| crystal | symmetry | system | theory | remark | highest zone-center phonon frequency [cm⁻¹] | experiment |
|---|---|---|---|---|---|---|
| PbS | P21/m | - | HSE06 | without LO-TO splitting | 265 | PbS (Fm-3m): highest zone-centre phonon = 65.04 cm⁻¹ (300 K, zone-centre TO phonon) |
| Hf2Pd2LiAg | Amm2 | - | HSE06 | without LO-TO splitting | 469 | - |
| Ba2NbSnO6 | Fm-3m | - | MACE-MPA-0 (machine-learned potential) | without LO-TO splitting | 408 | - |
| Cu3SbS4 | P-43m | -2.4% uniaxial strain along [111] | PBEsol | without LO-TO splitting | 316 | Cu3SbS4 (I-42m): highest zone-centre phonon = 340 cm⁻¹ (nanostructure, micro-Raman) |
| V2Zn5Fe | C222 | using the V2AlZn5 cell parameters | r2SCAN | without LO-TO splitting | 252 | - |
| SrHfV2O8 | P-3m1 | - | r2SCAN | without LO-TO splitting | 988 | - |
| CsLuTeSe | R3m | - | r²SCAN+D3(BJ)-ATM | without LO-TO splitting | 162 | - |
| LiY2AuO2Te2 | P-4m2 | +0.8% [100] uniaxial strain | HSE06 | without LO-TO splitting | 472 | - |